{"formula": "BaCdH2O2At2", "sg": "Cm", "xc": "HSE06", "density [g/cm³]": 5.637, "mean distance to the nearest neighbour [Å]": 1.829, "lattice constant a [Å]": 13.46, "lattice constant b [Å]": 4.592, "lattice constant c [Å]": 7.117, "β of the conventional cell [°]": 109.4}
{"formula": "Ga2Al2BAs5", "sg": "R3m", "case": "biaxial ε∥ = +0.5%, (10-10) plane", "xc": "PBEsol", "lowest optical phonon at the zone centre (negative if imaginary) [cm⁻¹]": 43.95}
{"formula": "KNO3", "sg": "R3m", "case": "+1% biaxial strain in the (10-10) plane", "xc": "r2SCAN", "volume [Å³ per atom]": 15, "experiment": "unstrained KNO3 (R3m): volume = 15.53 Å³/atom (298 K, diffraction)"}
{"formula": "Sn3Se4Te2", "sg": "P3m1", "xc": "MS-PBEl", "density of states within about 0.2 eV of the Fermi level [states/eV per atom]": 0.195}
{"formula": "ScGaAlN3", "sg": "P3m1", "case": "biaxial ε∥ = +1.5%, (0001) plane", "xc": "vdW-DF-C09", "volume [Å³ per atom]": 10}
{"formula": "rhombohedral Sb2Te3", "sg": "R-3m", "case": "+1.2% shear, axes [1-100] and [11-20]", "xc": "rVV10", "remark": "without LO-TO splitting", "highest zone-center phonon frequency [cm⁻¹]": 155, "experiment": "unstrained Sb2Te3 (R-3m): highest zone-centre phonon = 166.4 cm⁻¹ (Raman)"}
{"formula": "TiGaAl2", "sg": "I4/mmm", "case": "in the ZrGaAl2 lattice", "xc": "r2SCAN", "density of states within about 0.2 eV of the Fermi level [states/eV per atom]": 0.392, "mean Fermi velocity [10⁵ m/s]": 5.495, "Drude plasma energy (mean over directions) [eV]": 4.391, "Drude plasma energy (in the basal plane) [eV]": 4.576, "Drude plasma energy (along c) [eV]": 3.997, "resistivity times mean free path, ρλ (mean over directions) [10⁻¹⁶ Ω m²]": 15.28}
{"formula": "Ca2MgBiAs", "sg": "Cmc21", "xc": "r2SCAN", "lowest optical phonon at the zone centre (negative if imaginary) [cm⁻¹]": 53.87, "mean lattice thermal conductivity at 300 K [W/(m K)]": 1.412, "mean lattice thermal conductivity at 300 K with a single isotope of each element [W/(m K)]": 1.428}